Computed values

1. orthorhombic InGa2AlSb4 [Pmm2, #25]: DFT-r2SCAN distance from indium to the furthest atom in its first coordination sphere 2.804 angstrom
2. Sb [Pm-3m], at 3 GPa: LAK average volume per atom 29.9 A^3/atom [observed: Sb (Pm-3m) at ambient pressure: volume 31.55 Å³/atom (diffraction)]
3. KYS2 [R-3m], at 3 GPa: DFT-PBE min. optical phonon freq. at Γ (imag. as negative) 117.0 cm^-1
4. tetragonal NiCu2 [I4/mmm, #139]: PET-MAD-S 1.6 (machine-learned potential) (remark: without LO-TO splitting) ω_max(Γ) 252 cm^-1
5. ZrW3O8 [P1]: PET-MAD-S 1.6 (machine-learned potential) bulk modulus B0 234 GPa
6. trigonal W3MoS2Se6 [P3m1, #156], -1.6% biaxial strain in the (0001) plane: DFT (LDA) hole conductivity effective mass (directional harmonic mean) 1.111 m_e
7. AlGa3O6 [Cm], -1% biaxial strain in the (010) plane: DFT-PBEsol (remark: doubtful) hole conductivity effective mass (directional harmonic mean) 0.887 m_e
8. trigonal MgCdTe2 [P3m1, #156]: DFT-PBE average volume per atom 35.4 A^3/atom
9. orthorhombic Cd3F2Br2Cl2 [Fmmm, #69], +2% uniaxial strain along [010]: PET-OMAD-S+D3(BJ) (machine-learned potential) total energy per atom referenced to zero strain 1.481 meV atom⁻¹, uniaxial normal stress (compression negative) 0.843 GPa
10. Pd2Ni2SiGe3 [Pm], +1% biaxial strain in the (001) plane: DFT-PBE density of states within about 0.2 eV of the Fermi energy 0.289 states/eV per atom
11. tetragonal SrCaSn2O6 [P4/mmm, #123]: SevenNet-0 (machine-learned potential) bulk modulus B0 143 GPa
12. tetragonal Cd3F2Br4 [I4/mmm, #139]: DFT-PBE cell length a 8.111 angstrom, c 8.637 angstrom, density 4.061 g/cm^3, mean nearest-neighbour distance 2.454 angstrom, shortest bond length from Cd to its first coordination sphere 2.159 angstrom, distance from cadmium to the furthest atom in its first coordination sphere 2.690 angstrom